Simulation summary

When Sc2YLaO6 (Pm) is calculated with SCAN (remark: doubtful), the orientationally averaged effective hole mass (harmonic average) is 2.359 mₑ.

When In8Te2Se3S3 (P3m1) (+1.6% axial strain in the [1-100] direction) is calculated with PET-MAD-S 1.6+D3(BJ) (machine-learned potential), the E(ε) − E(0) is 1.293 meV atom⁻¹ and the uniaxial tensile stress (negative in compression) is 0.877 GPa.

As measured, ZrC (Fm-3m) has a formation enthalpy of -188 kJ/mol (298 K). We ran PBEsol on rock salt zirconium monocarbide (Fm-3m) and found that its formation energy per atom is -0.95 eV/atom.

We ran PBE on Nb2Pd3Se8 (Pbam) and found that its electron band mass is 0.50 mₑ.

We ran r2SCAN on GaCuSiO4 (Cc) (+1% biaxial strain parallel to (001), zero out-of-plane strain) and found that its average distance from each atom to its closest neighbor is 1.695 Å, its shortest bond length from Si to its first coordination sphere is 1.598 Å and its longest Si–neighbour distance in the first coordination sphere is 1.695 Å.

We ran PBEsol on VPF (Cmmm) (lattice fixed to that of NbPF) and found that its electronic DOS in a window of about ±0.2 eV centered on the Fermi energy is 0.585 states/eV per atom, its spin polarisation near the Fermi level is 38.89 % and its highest spin magnetic moment among all atomic sites is 2.034 μB.

When Ni7Hf4Ge6 (Im-3m) (+1.6% strain along [001], no Poisson relaxation) is calculated with r2SCAN, the calculated band-gap energy is 0.00 eV.

When Hf2ZnMgO6 (R3) is calculated with r2SCAN, the volume is 11.4 A^3/atom.

We ran HSE06 on an ultrathin sheet of MoWSe4 (uniaxial ε = +0.75% along the shortest lattice translation) (remark: doubtful: the k-points may have missed a band edge, or a crossing of bands) and found that its valence band maximum below the vacuum level is 5.63 eV.

When Sr6CN2S (P4/mmm) is calculated with PET-OMAD-S (machine-learned potential), the formation energy per atom is -0.39 eV/atom.

We ran PBEsol on SnZrGeSi3N8 (R3m) (-1.2% axial strain in the [0001] direction) and found that its volume is 10.2 A^3/atom.

When InB2AlN4 (P3m1) is calculated with PBE, the formation energy per atom is -0.34 eV/atom.

When NbZr2Hf4N7 (C2/m) (-1.5% axial strain in the [001] direction) is calculated with MACE-MPA-0 (machine-learned potential), the E(ε) − E(0) is 2.434 meV atom⁻¹ and the uniaxial tensile stress (negative in compression) is -4.439 GPa.

When Al6Te7 (P21/m) is calculated with PBE, the formation energy per atom is -0.26 eV/atom.

In experiments on Sn (Fd-3m), the volume is 34.19 Å³/atom (diffraction). When alpha-elemental tin is calculated with PBE, the volume is 36.8 A^3/atom.

When Si3C5 (P-43m) is calculated with PBE, the calculated density is 3.230 g/cc, the average distance from each atom to its closest neighbor is 1.746 Å, the cell parameter a is 4.202 Å and the mean distance between the carbon site and the 4 closest atoms is 1.793 Å.